Simulation summary

A (100) slab of Co3Ni (I4/mmm, no. 139) (film thickness 7.0 Å) was studied in HSE06, where its calculated band-gap energy equals 0.00 eV.
AlTe (C2/m, no. 12) was studied in HSE06@PBE, where its calculated band-gap energy equals 2.08 eV.
Within r²SCAN, a (0001) slab of CdSb2 (P-3m1, no. 164) (film thickness 5.5 Å) is found to have a calculated band-gap energy of 0.00 eV.
Within HISS, NiAgF2 (R-3m, no. 166) is found to have a calculated band-gap energy of 0.00 eV.
Within HISS, a (100) slab of CaLa2Ni2 (Cmmm, no. 65) (film thickness 6.2 Å) is found to have a calculated band-gap energy of 0.00 eV.
The (010) surface of Cu2GeS3 (Fdd2) (11.2 Å film) was studied in HSE06, where its calculated band-gap energy equals 1.58 eV. In the lab, bulk Cu2GeS3 (Cc) shows a band gap of 1.59 eV (exciton photoluminescence).
Within HSE06, a (001)-oriented film of Y3Ag8 (slab thickness ca. 11 Å, Miller indices {210} in the underlying cubic lattice, Au substitution at the outermost Ag positions) is found to have a calculated band-gap energy of 0.00 eV.
SrCaAg4Al4 (Imma) was studied in BEEF-vdW, where its calculated band-gap energy equals 0.00 eV.
A (010) slab of SnTiO3 (P2_1/m, no. 11) (film thickness 3.7 Å) was studied in HSE06, where its calculated band-gap energy equals 3.98 eV. In experiments on bulk SnTiO3 (R-3), the band gap is 1.82 eV (powder, diffuse reflectance).
A (110) slab of Cs2MnCl6 (Fm-3m, no. 225) (film thickness 3.6 Å) was studied in HSE06, where its calculated band-gap energy equals 2.50 eV.
Within r2SCAN+rVV10, VSn2 (P6222) is found to have a calculated band-gap energy of 0.00 eV.
The (100) surface of TaIrO4 (C2/m) (11.9 Å film) was studied in HSE06, where its calculated band-gap energy equals 2.56 eV.
Cs3GaAs2 (C2/c) was studied in PBEsol, where its calculated band-gap energy equals 1.09 eV.
A (11-20) slab of Mg2LaAu4Zn (R-3m, no. 166) (film thickness 4.5 Å) was studied in PBEsol, where its calculated band-gap energy equals 0.00 eV.
Within r²SCAN, CrFePd6 (P4/mmm) is found to have a calculated band-gap energy of 0.00 eV.
A (101) slab of Sc2PdCu2 (P4/mbm, no. 127) (film thickness 12.3 Å) was studied in BEEF-vdW, where its calculated band-gap energy equals 0.00 eV.
Ir3RhP8 (P1, no. 1) was studied in LC-ωPBE, where its calculated band-gap energy equals 5.61 eV.
A (010)-oriented film of Ca3YZr2N6 (t_film ≈ 10 Å, surface ∥ parent {11-20}_hex) was studied in HSE06, where its calculated band-gap energy equals 0.00 eV.
The (110) surface of Ti4CoZn3 (P4/mmm) (6.4 Å film) was studied in HSEsol, where its calculated band-gap energy equals 0.00 eV.
Within HSE06, a (110) slab of HfTa3Si2 (Fmm2, no. 42) (film thickness 8.8 Å) is found to have a calculated band-gap energy of 0.00 eV.
A (110) film of BaSrIn (about 14 Å thick, with La for the outermost Ba) was studied in TASK, where its calculated band-gap energy equals 0.00 eV.
A (0001) slab of Mg2PtSn (P6_3/mmc, no. 194) (film thickness 12.6 Å) was studied in HSE06, where its calculated band-gap energy equals 0.00 eV.
Within rMS-RPBEl, Mo8Co5Ir3 (Fmm2, no. 42) is found to have a calculated band-gap energy of 0.00 eV.
Within PBEsol, a (11-20) slab of Ir2RhCo3 (P3m1, no. 156) (film thickness 3.9 Å) is found to have a calculated band-gap energy of 0.00 eV.